First-principles data

Compound; Space group; System; Theory; Remark; V/N [Å^3/atom]; experiment
Ti3Al; P63/mmc; +1.2% biaxial strain in the (10-10) plane; r²SCAN-L; -; 16.7; unstrained Ti3Al (P63/mmc): volume 16.72 Å³/atom (300 K, diffraction)
Hf5Ge3; P63/mcm; at 8 GPa; PET-OMat-S (machine-learned potential); -; 18.1; -
post-perovskite Mn2O3; -; -; DFT (r2SCAN); -; 9.5; Mn2O3 (Ia-3): volume 10.43 Å³/atom (diffraction)
Ca2UP2O10; C2/m; -; DFT-PBEsol; -; 12.8; -
NbS2; P63/mmc; -; r²SCAN+D3(BJ); -; 19.1; -
LuPo; Fm-3m; -; OFR2; -; 29.0; volume 29.20 Å³/atom (diffraction)
CeGa; Cmcm; -; SevenNet-l3i5 (machine-learned potential); doubtful: it relaxed to a cell whose proportions differ from the given one's by over 8%; 25.2; -
Ta2V2CrRh; P-1; -; DFT-PBEsol; -; 14.4; -
CoCu2In4; R-3m; -; DFT-PBEsol; -; 17.8; -
C10H10Br6IN2P; C2/m; -; rVV10; -; 16.0; -
CsSbN2; Fd-3m; at 1 GPa; vdW-DF-C09; -; 22.6; -
Sn3Ge2Si7; Cm; +1.2% uniaxial strain along [001]; PET-OMat-S (machine-learned potential); -; 24.4; -
Mo2S3; P21/m; +1.5% biaxial strain in the (001) plane; DFT (r2SCAN); -; 17.0; unstrained Mo2S3 (P21/m): volume 16.48 Å³/atom (diffraction)
Ti2GaC MAX phase; P63/mmc; +1.2% uniaxial strain along [0001]; DFT-PBEsol; -; 13.5; -
ZnTe; R3m; -; DFT (r2SCAN); -; 28.6; ZnTe (F-43m): volume 28.22 Å³/atom (diffraction)
Lu2N; P63mc; -; DFT-PBEsol; -; 18.2; -
TiCr2AlC2; P63/mmc; -; DFT-PBEsol; -; 10.6; -
Zr10CrW; P-1; -0.8% biaxial strain in the (001) plane; DFT (r2SCAN); -; 21.4; -
SrB2PtO6; R-3; -; MACE-MPA-0 (machine-learned potential); -; 11.8; -
Pd6PTe2; I4mm; -; hybrid DFT (HSE06); -; 18.1; -
V7Ru; Im-3m; -; DFT (r2SCAN); -; 13.2; -
Co4Ta2Si3Ge; Amm2; -; DFT-PBEsol; -; 12.7; -
Mg2Sc6O; Fm-3m; at 3 GPa; PET-OMAD-S (machine-learned potential); -; 19.3; -
C8H12S4; P-1; at 4.5 GPa; PET-OMat-S+D3(BJ) (machine-learned potential); -; 8.4; -